First-principles data

crystal, space group, measured, method, remark, E_f [eV/atom]
1T-tin(IV) sulfide, -, formation enthalpy = -153 kJ/mol, PBE+D3(BJ), -, -0.5
KCdSb, P4/nmm, -, PBE, doubtful: it includes the strain energy of another functional's geometry, -0.4
α-quartz germanium oxide, -, "formation enthalpy = -550 kJ/mol (298 K, thermochemical tables)", SevenNet-l3i5 (machine-learned potential), -, -1.6
LiCuSn2, P-3m1, -, PBE, -, -0.1
CaSO3 (calcium sulfite), Pnma, "CaSO3 (phase not stated): formation enthalpy = -1156 kJ/mol, or -2.396 eV/atom (298 K)", RPBE, doubtful: it includes the strain energy of another functional's geometry, -1.9
Cd12S10TeSe, P1, -, PET-MAD-S 1.6 (machine-learned potential), -, -0.8
NiAl2O4, Fd-3m, "formation enthalpy = -1920.5 kJ/mol (cubic, 298 K)", revPBE, doubtful: it includes the strain energy of another functional's geometry, -2.1
B4PN3, P-43m, -, SevenNet-l3i5 (machine-learned potential), -, -0.6
Ni2CuSn, Ama2, -, RPBE, doubtful: it includes the strain energy of another functional's geometry, 0.0
Ag6NbVO8, C2, -, PBEsol, -, -1.1
TaZrTe4, P2/m, -, PBEsol, doubtful: it includes the strain energy of another functional's geometry, -0.6
ThSb2 (thorium diantimonide), P4/nmm, -, PET-MAD-S 1.6 (machine-learned potential), -, -0.9